Simulation summary

[PBEsol] Y4Cd3Hg in Im-3m: heat of formation = -0.44 eV per atom
[HSE06@PBE] ordered Ga0.5Al0.5N in P3m1: calculated Eg^dir = 4.212 eV
[PBE] BaCu2S2 in I4/mmm, +3% biaxial strain in the (001) plane: calculated Eg^dir = 0.374 eV [experimental value: unstrained BaCu2S2 (α, Pnma): band gap = 2.3 eV]
[HSE06] K2HF in P4/mmm (remark: doubtful: it includes the strain energy of another functional's geometry): E_mix (ref. KF and KH, both Fm-3m) = 7.511 meV atom⁻¹
[PET-OMAD-S (machine-learned potential)] hexagonal zinc monosulfide, at 10 GPa: c44 = 25.59 GPa, Poisson's ratio νH in the Hill approximation = 0.379, longitudinal sound speed in the polycrystalline material = 5.913 km/s, isotropic aggregate VS = 2.614 km/s, Debye temperature from elastic wave velocities = 339.4 K [experimental value: ZnS (P63mc) at ambient pressure: C44 = 28.6 GPa, Poisson's ratio = 0.31 (single crystal); ZnS (phase not stated) at ambient pressure: longitudinal speed of sound = 5.47 km/s, Debye temperature = 315 K (calorimetric, low-temperature limit); ZnS (sphalerite, F-43m) at ambient pressure: transverse speed of sound = 2.56 km/s (mean value for mineral)]
[PET-OMAD-S (machine-learned potential)] BaAlSiH in P3m1: modulus of rigidity (Hill average) = 36.76 GPa, E_Hill = 88.24 GPa, c11 = 119.2 GPa, c12 = 33.34 GPa, c13 = 25.19 GPa, c33 = 60.99 GPa
[PBEsol] gamma-MoC in P-6m2, at 10 GPa: a-axis length = 2.866 Å, cell length c = 2.788 Å, density = 9.037 g/cm³, average nearest-neighbour interatomic distance = 2.164 Å, shortest Mo nearest-neighbour distance = 2.164 Å, maximum distance from Mo to its first-shell neighbors = 2.164 Å [experimental value: MoC (WC type, P-6m2) at ambient pressure: density = 8.774 g/cm³ (298 K, theoretical, from lattice constants); MoC (simple hexagonal, P-6m2) at ambient pressure: a = 2.904, c = 2.815 Å]
[HSE06@PBE] InPS4 in I-4: calculated band gap Eg = 3.37 eV [experimental value: band gap = 3.44 eV]